1. pyrite FeS2 (Pa-3): HSEsol computed VBM–CBM gap 1.79 eV
2. β-Sn (I41/amd), at 8 GPa: DFT-PBEsol mean atomic volume 24.1 Å^3/atom; vs observed: Sn (I41/amd) at ambient pressure: volume = 27.06 Å³/atom (298 K, diffraction)
3. Au (Fm-3m), +1% biaxial strain in the (001) plane: DFT-r2SCAN bulk resistivity at room temperature 2.9 micro-ohm cm; vs observed: unstrained Au (Fm-3m): resistivity = 2.3 μΩ cm (bonding wire)
4. Ta (Im-3m): DFT-PBEsol DOS near E_F (about ±0.4 eV) 1.279 states/eV per atom, shear modulus (VRH average) 72.72 GPa, VRH-averaged elastic modulus E 195.6 GPa, C11 293.9 GPa, C12 168.9 GPa, C44 80.45 GPa; vs observed: shear modulus = 68.9 GPa (293 K, isotropic aggregate), Young's modulus = 185.7 GPa (bcc), C11 = 267 GPa (bcc), C12 = 160 GPa (bcc, single crystal), C44 = 82.55 GPa (cubic, single crystal, 298 K)
5. cubic Zn2SiO4 (Fd-3m): DFT-PBEsol mean atomic volume 9.7 Å^3/atom; vs observed: Zn2SiO4 (R-3): volume = 12.46 Å³/atom (diffraction)
6. trigonal Sc2O3 (P-3m1): DFT-PBEsol (remark: without LO-TO splitting) highest phonon wavenumber at q = 0 (without LO–TO splitting) 558 cm^-1; vs observed: Sc2O3 (Ia-3): highest zone-centre phonon = 669 cm⁻¹ (powder, Raman)
7. tetragonal TaSi2C3 (I-4m2): DFT-PBEsol E_form 0.08 eV atom⁻¹
8. zinc blende ZnTe, under 1.5 GPa: LAK computed direct band gap 1.900 eV; vs observed: ZnTe (cubic, F-43m) at ambient pressure: band gap = 2.28 eV (300 K, direct)
9. tetragonal TaZr2TiN4 (P4/mmm): DFT-r2SCAN computed VBM–CBM gap 0.00 eV
10. cubic AlAs, uniaxial strain ε = +2.25% along [111]: PET-MAD-S 1.6 (machine-learned potential) mean atomic volume 23.2 Å^3/atom; vs observed: unstrained AlAs (F-43m): volume = 22.67 Å³/atom (diffraction)
11. Sr3LaBi2 (Immm): DFT-r2SCAN E_form -0.89 eV atom⁻¹
12. trigonal MoTaC2 (P-3m1), with the lattice vectors of MoVC2: DFT-r2SCAN DOS near E_F (about ±0.2 eV) 0.502 states/eV per atom, average Fermi velocity 4.340 10⁵ m/s
13. hexagonal diamond Si (P63/mmc), +2.4% uniaxial strain along [11-20]: GFN1-xTB (tight binding) E(ε) − E(0) 4.835 meV per atom, uniaxial tensile stress (negative in compression) 2.892 GPa
14. hcp Y (P6_3/mmc), ε_biax = +1.5% in the (11-20) plane: PBE+rVV10L mean atomic volume 33.0 Å^3/atom; vs observed: unstrained Y (P63/mmc): volume = 33.01 Å³/atom (diffraction)
15. NaCl-type SrS: vdW-DF-cx computed direct band gap 2.934 eV; vs observed: smallest direct gap = 4.83 eV (NaCl structure, 2 K, at X)
16. trigonal Zn2STe (P3m1), ε_biax = -1% in the (0001) plane: DFT-PBEsol C33 126.8 GPa, C44 21.22 GPa, E(ε) − E(0) 2.321 meV per atom, mean in-plane stress (negative in compression) -1.232 GPa, isotropic Poisson ratio (VRH) 0.316, polycrystalline longitudinal elastic wave velocity v_l 4.385 km/s
17. tetragonal CdZn2SSe2 (I-4m2), with the lattice vectors of MgZn2SSe2: PBE+D4 hole effective mass (harmonic mean over directions) 0.248 m_0
18. rock salt CaTe (Fm-3m): DFT-PBEsol isotropic Poisson ratio (VRH) 0.241, polycrystalline longitudinal elastic wave velocity v_l 4.085 km/s, S-wave velocity of the polycrystalline material 2.385 km/s, elastic Debye temperature θ_D 250.0 K
19. tetragonal VMoN (I4_1md): DFT-r2SCAN mean atomic volume 11.1 Å^3/atom
20. AlB2-type ZrB2 (P6/mmm): DFT-PBEsol bulk resistivity at room temperature 4.8 micro-ohm cm; vs observed: resistivity = 9.2 μΩ cm (AlB2 type, 293 K)
21. trigonal Cs2Sb2Al2O7 (P-3m1): r2SCAN+rVV10 mean atomic volume 19.1 Å^3/atom
22. B1 LiF: DFT-PBEsol shear modulus (VRH average) 53.75 GPa, VRH-averaged elastic modulus E 130.0 GPa, C11 132.4 GPa, C12 45.50 GPa, C44 61.97 GPa, maximum phonon frequency at Γ (simulation cell) 461.3 cm^-1; vs observed: shear modulus = 48.8 GPa, Young's modulus = 110 GPa, C11 = 114 GPa (single crystal, 298 K, adiabatic), C12 = 42.6 GPa (single crystal, 293 K, ultrasonic), C44 = 62.8 GPa (single crystal, 300 K)
23. D022 TaAl3 (I4/mmm): DFT-r2SCAN mean atomic volume 15.7 Å^3/atom; vs observed: volume = 15.75 Å³/atom (293 K, diffraction)
24. rock salt CaS, uniaxial strain ε = +2% along [001]: DFT-PBEsol isotropic Poisson ratio (VRH) 0.215, polycrystalline longitudinal elastic wave velocity v_l 6.516 km/s, S-wave velocity of the polycrystalline material 3.924 km/s, elastic Debye temperature θ_D 456.6 K
25. La2Se2S (P-3m1): DFT-PBEsol (remark: doubtful: it relaxed to a cell whose proportions differ from the given one's by over 8%) lowest zone-center optical phonon frequency (negative if imaginary) 69.54 cm^-1, mean high-frequency relative permittivity 8.653, zero-frequency electronic refractive index (directional average) 2.942
26. Heusler ScPd2Sn (Fm-3m): DFT-PBEsol bulk modulus K 142 GPa
27. tetragonal TiTa2NbGe4 (I-4m2): DFT-PBEsol E_form -0.16 eV atom⁻¹
28. tetragonal HfZrC2 (I4_1/amd): PET-OMAD-S (machine-learned potential) mean atomic volume 12.5 Å^3/atom
29. tetragonal TiHfC2 (P4/mmm): PET-OMat-S (machine-learned potential) E_form -0.87 eV atom⁻¹
30. Mg2Si (Fm-3m), +3% uniaxial strain along [001], other dimensions held: DFT (LDA) (remark: doubtful: the gap is so narrow that the bands may be crossed or inverted) computed VBM–CBM gap 0.10 eV; vs observed: unstrained Mg2Si (antifluorite, Fm-3m): band gap = 0.77 eV (0 K)
31. MgPdBi (F-43m): DFT-r2SCAN computed VBM–CBM gap 0.00 eV
32. HfSiC2 (P3m1): DFT-PBEsol (remark: without LO-TO splitting) highest phonon wavenumber at q = 0 (without LO–TO splitting) 785 cm^-1